Calculated properties

| crystal | space group | method | remark | result | experiment |
|---|---|---|---|---|---|
| InGa3N4 | Cm | r2SCAN | - | magnetic moment per atom 0.00 μ_B/atom | - |
| Cs2BiSb | P2_1/c, #14 | HSE06 | - | calculated minimum direct band gap 0.98 eV; calculated band gap including spin-orbit coupling 0.81 eV | - |
| UB2 | P6/mmm | r2SCAN, at 300 K with vibrations | - | vibrationally corrected r²SCAN volume at room temperature 11.26 A^3/atom | volume = 11.28 Å³/atom (diffraction) |
| PbBi4Sb4Se | I4, #79 | r2SCAN+rVV10 | only rough, in a semimetal | ratio of the second-largest to the largest principal plasma energy 1 | - |
| MoPO4 | Cmcm | r2SCAN+U | - | cell volume per atom 11.8 A^3/atom | - |
| Nd2Cd6Se9 | P-31m | r2SCAN | 4f moments left out | magnetic moment per atom 0.00 μ_B/atom | - |
| NbSiO4 | I4_1/amd, #141 | HSE06 | - | calculated minimum direct band gap 2.58 eV | - |
| ZnAl10O16(0001) surface | R3m, #160 | r2SCAN | - | surface energy 1.26 J/m2 | - |
| Al3CP3ON6 | P-6, #174 | r2SCAN | - | density 3.15 g/cm3; E_coh 5.36 eV atom⁻¹ | - |
| Ag2Mg4ScAlS8 | Cmmm, #65 | r2SCAN | - | cell volume per atom 18.0 A^3/atom | - |
| ordered LaTa0.5Nb0.5ON2(100) surface | Pmn2_1, #31 | r2SCAN | - | surface energy 1.45 J/m2 | - |
| c-BN | - | r2SCAN | - | high-frequency dielectric constant 4.45; lowest zone-centre optical mode frequency 1044 cm^-1; maximum zone-center phonon frequency with LO-TO splitting 1302 cm^-1 | electronic permittivity = 4.46 |